Calculated properties

PbAs₂O₆ in No. 162 by r2SCAN meta-GGA -> formation energy -1.4 eV per atom
Ge, doped with 10^20 cm⁻³ Ga, grown at 600 °C by VASP (PBEsol with hybrid band edges) -> log10 of the holes per cm³ 20.00
Au₃InPb in No. 164 by r2SCAN+rVV10 -> magnetic moment 0.0 μB per atom
Si, doped with 10^19.45 cm⁻³ B, grown at 425 °C by VASP (PBEsol with hybrid band edges) -> log10 of the holes per cm³ 19.45, acceptor level 0.0274 eV, supersaturation 0.567 eV
+1.5%-strained surface of NC–Si–Si–H dimers by DFT (PBE) -> strain and crowding energy 0.10 eV per dimer, ionisation energy 6.86 eV
Na₂CdCl₄ in No. 55 by a fit to the RPA's screening (on r2SCAN's bands) -> inverse range of the screening 1.26 Å⁻¹
Tl₂SiSe₃ in No. 2 by r2SCAN+rVV10 -> density 6.53 g/cm³, energy above competing phases -7 meV/atom, cohesive energy 3.49 eV/atom; vs experiment: density = 6.49 g/cm³ (triclinic, X-ray density)
Li₃VS₄ in No. 215 by HSE06 hybrid DFT -> theoretical least direct gap 3.26 eV
cubic perovskite SrTaO3 in Pm-3m by r2SCAN meta-GGA -> magnetic moment 0.0 μB per atom
MgGa₂O₄ in No. 160 by evGW0 from r2SCAN -> least direct gap by evGW0 5.54 eV
wolframite InTaO₄ by r2SCAN meta-GGA -> magnetic moment 0.0 μB per atom
CdPt₃O₆ in No. 65 by r2SCAN meta-GGA -> magnetic moment 0.0 μB per atom
20 µm of 2H-SiC, doped to 3e15 cm⁻³ by Golden-rule ionisation rates on PBE orbitals with energies corrected to HSE06 -> holes' ionisation threshold 4.75 eV
HfO2: monoclinic HfO2 with 2 N and 1 O added, structure f4d09e by our DFT code (PBEsol) -> energy from the start -3.23 eV
Heusler Cu₂ZrAl in No. 225 by DFT (PBE) -> magnetic moment 0.0 μB per atom
Hf₃Rh₄Cd₂ in No. 139 by r2SCAN+rVV10 -> magnetic moment 0.0 μB per atom
KHS in No. 87 by r2SCAN+rVV10 -> formation energy -0.9 eV per atom; vs experiment: KHS (R-3m): formation enthalpy = -63.31 kcal/mol
LaRh₃B in No. 221 by r2SCAN+rVV10 -> largest atomic moment 0.19 μB, magnetisation 0.08 T, size of the spin polarisation at Fermi level 26 %, lead of parallel spins over the best other order 2 meV per magnetic atom
ScZrBBr₂ in No. 160 by rev-vdW-DF2 -> density 4.83 g/cm³
Ca₆GaAsO₂ in No. 225 by r2SCAN meta-GGA -> density 3.30 g/cm³, energy above competing phases 24 meV/atom, cohesive energy 4.14 eV/atom, states at Fermi level 0.01 per eV per atom
NaCl-type BaPo by r2SCAN+rVV10 -> density 6.30 g/cm³, energy above competing phases -278 meV/atom, cohesive energy 4.20 eV/atom; vs experiment: density = 6.3 g/cm³ (halite type)
LiInO2 in Pna21, (010) surface, atoms: as cut by r2SCAN+rVV10 -> semilocal ionisation energy 5.98 eV, semilocal electron affinity 3.83 eV
PdGa in P213 by r2SCAN meta-GGA -> volume 15 Å³ per atom; vs experiment: volume = 14.68 Å³/atom (295 K, diffraction)
KNbO₂ in No. 194, interstitial hydrogen (Hᵢ) by r2SCAN, against HSE06's band edges -> defect's donor level, below the conduction-band bottom 0.64 eV, interstitial hydrogen's acceptor level above the valence-band top 1.20 eV, defect's deepest level, from the nearer band edge 0.64 eV
Cs₂SiTe₃ in No. 12 by r2SCAN meta-GGA -> formation energy -0.9 eV per atom
E-phase TiNiSi by r2SCAN meta-GGA -> density 5.75 g/cm³, energy above competing phases -81 meV/atom, cohesive energy 5.54 eV/atom, states at Fermi level 0.12 per eV per atom
HoThAl₄ in No. 71 by r2SCAN meta-GGA (remark: 4f moments left out) -> magnetic moment 0.0 μB per atom
ordered Hf₀.₅Zr₀.₅O₂ in No. 115 by DD-r2SCANH with spin-orbit coupling -> theoretical band gap 6.7 eV
MgMo₆S₈ (100) in No. 2 by r2SCAN meta-GGA -> surface energy 0.3 J/m²
MgSnI4 in C2/m, (40-1) surface by vdW-DF-cx -> surface energy 0.2 J/m²
Sc₃Cu₄Ge₄ (121) in No. 71 by r2SCAN meta-GGA -> adsorption energy of whole H2 in r2SCAN -0.24 eV
Ba3Dy2O5Cl2 in I4/mmm by r2SCAN meta-GGA (remark: 4f moments left out) -> magnetic moment 0.0 μB per atom